* NbVF6 (#139), +1% equibiaxial strain in (110): HSE06 highest spin moment of any atom 2.631 μB
* C4H4I2ZnN2 (#74), pressure: 6 GPa: rVV10 conduction-band effective mass 0.80 m₀
* CdAuSb (#186): HSE06 density of states N(E) averaged over approximately EF ± 0.2 eV 0.278 states/eV per atom
* FeCoNi2 (Pmm2), +1.5% shear strain between [001] and [100]: vdW-DF-C09 density of states N(E) averaged over approximately EF ± 0.2 eV 0.737 states/eV per atom, spin polarization near the Fermi level -52.94 %, highest spin moment of any atom 2.654 μB
* Ge4SeSTe2 (I-4): HSE06 calculated band gap 0.00 eV
* chalcopyrite LiInSe2: PBEsol calculated band gap 1.60 eV [observed: LiInSe2 (orthorhombic, Pna21): band gap 2.86 eV (direct)]
* ScAgIn2 (#123), P4/mmm configuration, 67% heteroatomic pairs: PBEsol atomic volume 20.4 Å³ per atom
* TaNb6 (#139): optB88-vdW density of states N(E) averaged over approximately EF ± 0.2 eV 1.556 states/eV per atom
* Fe7Co2Al3 (#12): PBEsol E_form -0.25 eV atom⁻¹
* C14H24Ge2 (#12): r2SCAN+D3(BJ) (remark: doubtful) conduction-band effective mass 2.28 m₀
* Sr2Al2O5 (#71): r2SCAN E_form -2.95 eV atom⁻¹
* Ti8Fe6IrRh (#139): OFR2 total magnetic moment per atom 0.10 Bohr magnetons per atom
* W8Zn (I4/mmm): PET-OMat-S (machine-learned potential) (remark: without LO-TO splitting) highest optical phonon frequency at Γ 200 cm⁻¹
* L21 NbCo2Al: vdW-DF2 total magnetic moment per atom 0.50 Bohr magnetons per atom [observed: saturation moment per atom 0.3375 μB]
* SiC (P-4m2): LDA density of states N(E) averaged over approximately EF ± 0.2 eV 0.236 states/eV per atom
* Zr2Ni4ZnAl (P-3m1): SevenNet-0 (machine-learned potential) E_form -0.53 eV atom⁻¹
* Hf4VMoN4 (#8): r2SCAN E_form -1.43 eV atom⁻¹
* Mg5ZnSe3Te3 (P3m1), -1.5% biaxial strain in the (11-20) plane: BLYP atomic volume 30.9 Å³ per atom
* CaNiF6 (#148), +3.6% equibiaxial strain in (11-20): PBEsol onset of the high-absorption region (α ≥ 10/μm) 2.559 eV, extinction coefficient at 589 nm 0.103, n(193 nm) 0.737, extinction coefficient at 193 nm 0.014
* PtCu3Al6 (P3m1): EAM (force field) (remark: without LO-TO splitting) highest optical phonon frequency at Γ 323 cm⁻¹
* SiC2N4 (#224): WC atomic volume 21.8 Å³ per atom
* LaY2ScP4 (#74), -2.25% biaxial (001) strain at constant perpendicular cell length: r2SCAN calculated band gap 0.00 eV
* Se2S (#1), -1.2% equibiaxial strain in (001): HSE06+D3 calculated band gap 2.39 eV
* CoFeBi2O8 (#65): PBEsol E_form -0.98 eV atom⁻¹
* YRhH6 (R-3m): r2SCAN E_form -0.46 eV atom⁻¹
* Sr4Li3AgTe4F4 (#121), -1% uniaxial deformation along [110]: PBEsol (remark: doubtful) hole effective mass mh* harmonically averaged over directions 0.521 m₀
* Cs2AgSbCl6 double perovskite (#225): PBEsol ε(0) 12.7
* Fe2Pt5Ni3 (#12), -2% uniaxial deformation along [010]: PBEsol density of states N(E) averaged over approximately EF ± 0.2 eV 1.018 states/eV per atom, spin polarization near the Fermi level -33.67 %, highest spin moment of any atom 2.934 μB, ΔE vs. the undeformed cell 2.187 meV/atom, uniaxial normal stress (compression negative) -2.606 GPa
* FeTeSe (P2/m): PBEsol E_form -0.31 eV atom⁻¹
* Sr2Al3GaSe8 (#6), in the Ba2Al3GaSe8 lattice: HSE06 calculated band gap 3.64 eV
* VMnAl2 (P4/mmm): PBEsol atomic volume 13.4 Å³ per atom
* Ag3CuIn2 (#38): SevenNet-l3i5 (machine-learned potential) Hill shear modulus 12.77 GPa, Hill Young's modulus EH 36.40 GPa, νH 0.425, vL (polycrystal) 3.259 km/s, polycrystalline transverse sound velocity 1.178 km/s, Debye characteristic temperature from elastic data 150.5 K